Calculated properties

compound  space group  system  lab value  method  remark  result
Ga₈PN₅As₂  #44  -  -  MACE-MPA-0 (machine-learned potential)  -  mean atomic volume 15.5 Å^3/atom
cristobalite-type GeO₂  #92  (100) facet, 5.0 Å thin film  -  HSE06@PBE  -  electron affinity (EA) 4.35 eV
SnGeO₄  #65  -  -  DFT (PBE)  doubtful: it includes the strain energy of another functional's geometry  heat of formation -1.57 eV atom⁻¹
ZrGeO4  I41/a  (001) surface, 5.3 Å film  -  HSE06@PBE  -  theoretical lowest direct bandgap 5.700 eV
Ga₂NAs  #160  -  -  DFT (PBE)  -  D(E) averaged from about 0.2 eV below to about 0.2 eV above E_F 0.128 states/eV per atom
Pb₂HfTiO₆  #87  -  -  DFT-LDA  -  relative permittivity ε_r (electronic contribution, averaged over directions) 7.456
Bi2VAsO8  C2  Si substituting for Bi (site 2 of 2), 1 in 4  -  DFT (PBE)  doubtful  net spin magnetisation per cell 0.332 μ_B; largest local spin magnetic moment μ_spin 0.069 μ_B
NaBeAs  #194  (11-20) facet, 3.8 Å thin film  -  HSEsol  -  theoretical lowest direct bandgap 2.411 eV
WSi₂  -  (001) thin film, approx. thickness 8 Å, Ge instead of the outermost Si  -  DFT (PBEsol)  -  D(E) averaged from about 0.2 eV below to about 0.2 eV above E_F 0.560 states/eV per atom
Hf₂TiN₃  #139  (110) facet, 4.5 Å thin film  -  DFT (PBE)  -  average distance from each atom to its closest neighbor 2.162 Å; height difference between the highest and lowest nuclei in the film 2.467 Å; shortest interatomic distance d_min 2.160 Å
PtTe  #166  atomically thin sheet, 4-layer-thick film  -  rev-vdW-DF2  -  D(E) averaged from about 0.2 eV below to about 0.2 eV above E_F 0.490 states/eV per atom
PdNi₃  #59  -  -  PET-OMat-S (machine-learned potential)  -  lowest zone-center optical phonon frequency (negative if imaginary) 102.1 cm-1
CdSe₂O₅  #15  (001) facet, 7.8 Å thin film  -  DFT (PBEsol)  -  surface energy 0.21 J m⁻²
C54 TiSi₂  #70  -  volume 14.14 Å³/atom (diffraction)  DFT (PBE)  -  mean atomic volume 14.2 Å^3/atom
K₂S₃  #36  (100) facet, 7.1 Å thin film  -  revPBE  doubtful: it includes the strain energy of another functional's geometry  surface energy 0.16 J m⁻²
pyrite-type PdS2  Pa-3  -  -  DFT (PBE)  -  D(E) averaged from about 0.4 eV below to about 0.4 eV above E_F 0.571 states/eV per atom
Li₃Au  #225  (110) facet, 13.2 Å thin film  -  rSCAN  -  D(E) averaged from about 0.2 eV below to about 0.2 eV above E_F 0.323 states/eV per atom
SrBi₂O₆  #162  (11-20) facet, 11.1 Å thin film  -  r2SCAN meta-GGA  -  E_vac − E_VBM 7.25 eV
ScInAlN₃  #156  Pb(In), on 1 of 4 sublattice sites  -  DFT-LDA  doubtful: the moment doesn't fit the electron count, so bands are partly filled on this k-mesh  theoretical largest E_g near the Fermi energy 0.283 eV; theoretical ε(lowest unoccupied) − ε(highest occupied) 0.000 eV
YTaSe2S4  Pm  -  -  r2SCAN+D3(BJ)  -  mean atomic volume 21.8 Å^3/atom
rhombohedral NaNbO₃  #161  (11-20) facet, 11.0 Å thin film  -  r2SCAN meta-GGA  -  electron affinity (EA) 3.74 eV
Ga4Se3S  Cm  sheet, 1 layer  -  DFT-LDA  doubtful  electron affinity (EA) 3.79 eV
BeZnTa6Ga2  Amm2  -  -  PET-OMat-S (machine-learned potential)  -  Hill shear modulus 92.09 GPa; isotropic Young's modulus in the Voigt–Reuss–Hill (VRH) scheme 234.4 GPa; max. Γ phonon freq. (computed cell) 552.8 cm-1; BeTa₃Ga–ZnTa₃Ga mixing energy (C2/m endmembers as reference) 3.038 meV atom⁻¹; Voigt-Reuss-Hill Poisson ratio ν_VRH 0.273; aggregate compressional wave velocity V_P 4.695 km s⁻¹
Sn₅SiGe₆  #157  -  -  PET-MAD-S 1.6 (machine-learned potential)  -  aggregate compressional wave velocity V_P 4.246 km s⁻¹; aggregate shear-wave velocity V_S 2.438 km s⁻¹; Θ_D (elastic) 267.1 K